Computed values

Al$_{5}$Fe (I4/mcm) | r²SCAN | largest atomic moment: 1.28 μB | magnetisation: 0.00 T | size of the spin polarisation at Fermi level: 0.00 % | lead of parallel spins over the best other order: -8 meV per magnetic atom
Al$_{3}$FeTa$_{2}$ (P6$_{3}$/mmc) | r²SCAN | largest atomic moment: 2.19 μB | magnetisation: 0.00 T | size of the spin polarisation at Fermi level: 0.00 % | lead of parallel spins over the best other order: -46 meV per magnetic atom
AuRh$_{2}$Zr (P4/mmm) | r²SCAN (remark: the magnetic order is undecided) | largest atomic moment: 0.20 μB | magnetisation: 0.07 T | size of the spin polarisation at Fermi level: 32 % | lead of parallel spins over the best other order: 2 meV per magnetic atom
SrLaMgRuO6 (Pc) | r²SCAN | largest atomic moment: 1.54 μB | magnetisation: 0.00 T | lead of parallel spins over the best other order: -30 meV per magnetic atom
Nb$_{4}$PtSr$_{23}$O$_{32}$ (Pm) | r²SCAN | largest atomic moment: 0.42 μB | magnetisation: 0.02 T
WNiCa$_{2}$O$_{6}$ (P2$_{1}$/c) | r²SCAN | largest atomic moment: 1.64 μB | magnetisation: 0.00 T | lead of parallel spins over the best other order: -20 meV per magnetic atom [lab value: ordered moment = 1.94 μB (for Ni, 10 K, neutron powder diffraction)]
CaCu5-type LaNi5 (P6/mmm) | r²SCAN | largest atomic moment: 0.50 μB | magnetisation: 0.25 T | size of the spin polarisation at Fermi level: 56 % | lead of parallel spins over the best other order: 26 meV per magnetic atom
FeTaGe (Pnma) | r2SCAN+rVV10 | largest atomic moment: 2.48 μB | magnetisation: 0.00 T | size of the spin polarisation at Fermi level: 0.00 % | lead of parallel spins over the best other order: -47 meV per magnetic atom
Ta$_{3}$CoLu$_{12}$O$_{28}$ (P1) | r²SCAN (remark: the magnetic order is undecided) | largest atomic moment: 1.24 μB | magnetisation: 0.00 T
manganotapiolite (manganese tantalate) | r2SCAN+U+rVV10 | largest atomic moment: 4.18 μB | magnetisation: 0.00 T | lead of parallel spins over the best other order: -5 meV per magnetic atom
Mn$_{2}$CaSr$_{3}$O$_{8}$ (P4mm) | r²SCAN | largest atomic moment: 2.41 μB | magnetisation: 0.00 T | lead of parallel spins over the best other order: -73 meV per magnetic atom
V$_{5}$Sr$_{3}$O$_{12}$ (Ia-3d) | r2SCAN+U | largest atomic moment: 1.62 μB | magnetisation: 0.32 T | lead of parallel spins over the best other order: 19 meV per magnetic atom